Computed values

According to LAK, ordered PbS0.5Se0.5 (P4/mmm, no. 123) has a mean atomic volume of 29.7 A^3/atom.
At the PBE level, CoPdPt2Si4 (Pm, no. 6) (+2% biaxial strain in the (100) plane, other dimensions held) shows a DOS within ~0.2 eV of E_F of 0.328 states/eV per atom, a strain energy per atom of 13.08 meV atom⁻¹ and an average in-plane stress (tensile positive) of 6.997 GPa.
At the PBEsol level, CoCuSn2Ta2 (P3m1, no. 156) shows a theoretical density of 12.24 g/cm³, a nearest-neighbor distance averaged over all atoms of 2.615 Å, a length of lattice vector a of 4.365 Å, a cell parameter along the c axis of 5.934 Å and an average distance from the Ta site to its first coordination shell of 2.910 Å.
According to PBE+D3(BJ), MoNbS3Se (P3m1, no. 156) (+0.5% uniaxial strain along [1-100]) has a mean atomic volume of 18.6 A^3/atom.
Experiment gives SiTi (Pnma) a = 6.55, b = 3.64, c = 4.99 Å (published cell of synthetic SiTi, on the paper's own axes). Experiment gives unstrained SiTi (orthorhombic, Pnma) a density of 4.24 g/cm³. At the PBE level, B27 SiTi (-0.75% biaxial strain in the (001) plane) shows a length of lattice vector a of 6.485 Å, a b-axis length of 3.619 Å, a cell parameter along the c axis of 5.025 Å, a theoretical density of 4.278 g/cm³, a nearest-neighbor distance averaged over all atoms of 2.482 Å and a smallest first-neighbour distance of silicon of 2.396 Å.
At the HSE06 level, a sheet of H3OF shows a CBM depth below vacuum of 1.39 eV.
According to r2SCAN, BiHgLi2 (F-43m, no. 216) has a mean atomic volume of 22.9 A^3/atom.
At the MACE-MPA-0 (machine-learned potential) level, Ni3Cu3Sn2 (Pm) (-3% uniaxial strain along [100]) shows a mean atomic volume of 13.5 A^3/atom.
Measurements on Ba2FeMoO6 (Fm-3m) find a saturation moment per atom of 0.36 μB (powder, SQUID magnetometry). According to PBE, Ba2FeMoO6 (P4/mmm, no. 123) has a net magnetic moment μ of 0.38 Bohr magnetons per atom.
At the GFN1-xTB (tight binding) level, ordered WS1.25Se0.75 (Pm, no. 6) (+1% biaxial strain in the (001) plane) shows a mean atomic volume of 18.0 A^3/atom.
According to r2SCAN+rVV10, TaVMo (P3m1) has a DOS within ~0.2 eV of E_F of 0.978 states/eV per atom and a ⟨v_F⟩ of 4.071 10⁵ m/s.
At the PBEsol level, CoPdSi4 (R-3m, no. 166) shows a formation energy of -0.44 eV per atom.